Simulation summary

SnSi$_6$C$_7$ in R3m, rhombohedral, uniaxial strain ε = -1.5% along [0001]; PBEsol; electron effective mass: 0.39 m0
TlAsGe2N4 in I-4; PBEsol (remark: doubtful); formation energy: 0.42 eV per atom
AuBiP$_2$O$_7$ in C2, monoclinic; PBEsol; mean bond length between the Bi site and its 6 nearest neighbours: 2.366 Å
Au$_2$Cu$_3$NiSn$_2$ in Pm, monoclinic; MACE-MPA-0 (machine-learned potential); bulk modulus: 108 GPa
CuInO2 in P3m1, +3% uniaxial strain along [0001]; PET-OMAD-S (machine-learned potential); volume per atom: 13.8 A^3/atom; vs experiment: unstrained CuInO2 (R-3m): volume = 13.60 Å³/atom (diffraction)
ZrTi$_5$N$_4$O$_6$ in Cm, monoclinic; PBE; volume per atom: 12.2 A^3/atom
NiAuSn$_8$ in C222, orthorhombic; SevenNet-l3i5 (machine-learned potential); volume per atom: 24.8 A^3/atom
MgFeCr$_4$O$_8$ in Imm2, orthorhombic; SevenNet-0 (machine-learned potential) (remark: doubtful); minimum optical phonon frequency ω$_{min}$ at the Γ point (imaginary modes negative): 124.0 1/cm
CrNiSb in P$\bar{6}$2m, hexagonal, (0001)-plane biaxial strain: +1%, cell clamped out of plane; PBEsol; net spin moment: 1.05 μ_B/atom
Pd$_6$Ge$_2$Si in P$\bar{6}$, hexagonal; r²SCAN; formation energy: -0.58 eV per atom
Hf3Si3N8 in R3; PET-OMat-S (machine-learned potential); bulk modulus: 160 GPa
In2AlP2Sb in P3m1; PET-OMAD-S (machine-learned potential); volume per atom: 26.3 A^3/atom
HfTe$_2$ in P$\bar{3}$m1, trigonal; optB88-vdW; minimum optical phonon frequency ω$_{min}$ at the Γ point (imaginary modes negative): 94.74 1/cm
TiSi3O8 in C2; PBE+rVV10L+U; hole eff. mass (directional harmonic avg.): 2.872 m0
PdAu3 in P-6m2; PBEsol (remark: doubtful); mean bond length between the Au site and its 12 nearest neighbours: 2.862 Å
GeSiS$_4$ in I$\bar{4}$, tetragonal, uniaxial strain ε = +3% along [001]; PBE+D3; volume per atom: 22.9 A^3/atom